Computed values

According to DFT (PBEsol), AlBP2 [P-4m2] (+2% uniaxial strain along [100]) has a c lattice constant of 5.182 Å, a density ρ of 2.607 g/cm^3, a ⟨d_NN⟩ of 2.115 Å, a shortest B–neighbor distance in the first coordination shell of 2.042 Å, a maximum first-shell bond length around boron of 2.066 Å and an average Poisson strain of -0.348 %.
At the DFT-LDA level, NbNi3 [I4/mmm] (on the lattice of NbGa3) shows a calculated energy gap of 0.00 eV.
At the DFT (PBEsol) level, MgCdS2 [P3m1] shows a lowest zone-centre optic mode frequency (negative when imaginary) of 59.70 cm^-1, a mean phonon thermal conductivity κ_ph at a temperature of 300 K of 12.21 W/(m K), a κ_lat ⊥ c at 300 K of 13.44 W/(m K), a c-axis lattice thermal conductivity at 300 K of 9.741 W/(m K) and a κ_l,avg (300 K, no isotope scattering) of 12.61 W/(m K).
At the WC level, zinc-blende SiGe [F-43m] shows a calculated E_g (direct) of 1.609 eV.
At the DFT (PBEsol) level, CaZn2P2 [P-3m1] (-3% uniaxial strain along [0001], other dimensions held) shows a conduction-band effective mass of 0.32 m0.
According to AM05, CaCu5-type YCu5 [P6/mmm] has a V/N of 14.3 Å³/atom. In the lab, YCu5 (P6/mmm) shows a volume of 14.76 Å³/atom (diffraction).
At the DFT (PBEsol) level, rock-salt BaS shows a ΔH_f of -2.15 eV per atom. In experiments on it, the formation enthalpy is -111.2 kcal/mol, or -2.411 eV/atom (291 K).
According to DFT (PBEsol), ε-Ti2N [P42/mnm] (+2.4% biaxial strain in the (001) plane) has an intrinsic resistivity at 300 K of 25.9 μΩ cm.